DFT results

monoclinic SnCo2SeS2 (space group C2/m) by PBEsol+DMFT => calculated bandgap energy 0.00 eV
anti-NiAs-type niobium mononitride by HISS+SOC => calculated bandgap energy 0.00 eV [measured: NbN (Fm-3m): band gap = 0 eV (a metal, no gap)]
In3Al2N3As2 (space group Cm) by r2SCAN => calculated bandgap energy 0.00 eV
GaPO4 (space group P6222) by GW (G₀W₀@HSE06) => calculated bandgap energy 8.45 eV [measured: GaPO4 (P3121): band gap = 7.1 eV]